crystal & symmetry & case & functional & remark & calculated band gap E$_{g}$ [eV] & observed \\
\hline
CaZrIr2 & P4/mmm & - & HSE06 & - & 0.00 & - \\
In2AlBAs4 & Amm2 & at 1 GPa & r²SCAN+D3(BJ) & - & 0.00 & - \\
hexagonal ZrNa$_{2}$F$_{6}$ & P$\bar{6}$2m, hexagonal & - & HSE06 & - & 9.02 & - \\
NbRu5 & Cmmm & - & BEEF-vdW & - & 0.00 & - \\
monoclinic SnZnAg$_{2}$STe$_{3}$ & Cm, monoclinic & - & PBEsol & - & 0.00 & - \\
cubic Ti$_{3}$SiC & Pm$\bar{3}$m, cubic & cell parameters taken from Ti$_{3}$GaC & HSE06 & - & 0.00 & - \\
monoclinic Sn$_{7}$C & Pm, monoclinic & sheared by +1.8% between the [001] and [010] axes & HSE06 & - & 0.00 & - \\
tetragonal Ga$_{2}$CaSe$_{4}$ & I422, tetragonal & - & DD-r²SCANH & - & 3.05 & - \\
trigonal ordered Sr$_{0.5}$Ca$_{0.5}$AuGa & P$\bar{3}$m1, trigonal & - & PBEsol & - & 0.00 & - \\
rhombohedral BiRb$_{2}$CsF$_{6}$ & R3, rhombohedral & (0001)-plane biaxial strain: -0.5% & HSE06 & - & 6.21 & - \\
half-Heusler TiPtGe & F-43m & - & HSE06 & - & 1.69 & - \\
Ag3TaS2Te2 & C2 & - & PBEsol & - & 0.47 & - \\
nine-layer rhombohedral RuBaO$_{3}$ & - & +1.6% axial strain along [0001] at fixed cross-section & PBEsol & - & 0.00 & - \\
rhombohedral TaSe$_{2}$H & R3m, rhombohedral & - & LDA (VWN) & - & 1.59 & - \\
cinnabar (HgS) & P3$_{2}$21, trigonal & +1.5% axial strain along [0001] at fixed cross-section & HSE06+D3(BJ) & - & 2.32 & unstrained HgS (P3121): band gap = 2.0 eV (red form) \\
trigonal ordered PbGe$_{0.5}$Sn$_{0.5}$ & P3m1, trigonal & (0001) in-plane biaxial strain of -2.4%, no out-of-plane cell relaxation & PBEsol & - & 0.00 & - \\
hexagonal AlHf$_{2}$ & P6$_{3}$/mmc, hexagonal & - & rev-vdW-DF2 & - & 0.00 & - \\
monoclinic ordered Cd$_{0.75}$Zn$_{0.25}$Se$_{0.75}$Te$_{0.25}$ & Cm, monoclinic & - & r²SCAN0 & - & 2.26 & - \\
YZnIn2 & P4/mmm & - & HISS & - & 0.00 & - \\
monoclinic NbCrSr$_{2}$O$_{6}$ & C2/m, monoclinic & uniaxial strain ε = +2% along [010] & HSE06 & not the ground state & 3.29 & unstrained NbCrSr2O6 (Fm-3m): band gap = 2.36 eV (diffuse reflectance) \\
monoclinic VAs$_{2}$ & C2/m, monoclinic & - & HSE06 & - & 0.00 & - \\
monoclinic SnCdLi$_{2}$TeSe$_{3}$ & Cm, monoclinic & - & HSE06 & - & 1.85 & - \\
rhombohedral Ga$_{2}$MgAs$_{2}$O$_{7}$ & R32, rhombohedral & - & HSE06 & - & 5.26 & - \\
tetragonal Be$_{4}$HgS$_{5}$ & I$\bar{4}$m2, tetragonal & uniaxial strain ε = -3% along [110] & PBE0 & - & 3.76 & - \\
trigonal Mo$_{2}$TaSiC$_{4}$ & P3m1, trigonal & - & optB86b-vdW & - & 0.00 & - \\
tetragonal B$_{3}$N$_{2}$As & I$\bar{4}$m2, tetragonal & uniaxial strain ε = -1.2% along [001] & DSH & - & 1.78 & - \\
Zr2AgAl & P4/mmm & +1.5% uniaxial strain along [110], other dimensions held & HSE06 & - & 0.00 & - \\
trigonal BeSrSbH & P3m1, trigonal & +3% axial strain along [0001] at fixed cross-section & LDA & - & 1.39 & - \\
tetragonal GaIr$_{2}$Hf & I4/mmm, tetragonal & - & WC & - & 0.00 & - \\
tetragonal ZnNiIrTi & I$\bar{4}$m2, tetragonal & - & LDA & - & 0.00 & - \\
Be4SeO3 & P-43m & - & HSE06 & - & 2.67 & - \\
Heusler AlRu$_{2}$Ti & Fm$\bar{3}$m, cubic & - & PBEsol & - & 0.00 & - \\